- LiLa2CuO2S2 in P-4m2, under biaxial strain of +0.8% in the (100) plane: SevenNet-0 (machine-learned potential) average volume per atom 17.5 Å3/atom
- Fr2LiScBr2Cl4 in I4/mmm: r2SCAN+SOC average volume per atom 29.7 Å3/atom
- Ta2MoO8 in Cmm2: DFT-PBEsol average volume per atom 13.8 Å3/atom
- AgCu5 in P4/mmm, 5 GPa: EAM (force field) average volume per atom 12.4 Å3/atom
- AgAu5In2 in I4/mmm: SOGGA average volume per atom 17.6 Å3/atom
- CsRb2KF4 in Imm2: DFT-PBEsol average volume per atom 23.1 Å3/atom
- Y2Au2SO3 in Pm: DFT-PBEsol average volume per atom 17.5 Å3/atom
- antifluorite Mg2Si: DFT-PBEsol average volume per atom 21.1 Å3/atom; vs expt.: volume = 21.34 Å³/atom (diffraction)
- Fe3GaGe2 in Cmmm: DFT-HSE06 (remark: doubtful) average volume per atom 15.6 Å3/atom
- Sb3GaN2As2 in Amm2: DFT (LDA) average volume per atom 19.2 Å3/atom
- Zr2InN in R-3m: DFT (LDA) average volume per atom 16.5 Å3/atom
- In2Al2Sb3As in R3m: MACE-MPA-0 (machine-learned potential) average volume per atom 31.2 Å3/atom
- Cd4Mg2Se3STe2 in C2: SevenNet-l3i5 (machine-learned potential) average volume per atom 30.4 Å3/atom
- TaRuRhGa in F-43m: PET-OMat-S (machine-learned potential) average volume per atom 15.1 Å3/atom
- CoIrSb2Te2 in P2_1: DFT-HSE06 average volume per atom 21.0 Å3/atom
- LiCaIrH6 in F-43m: N12 average volume per atom 9.2 Å3/atom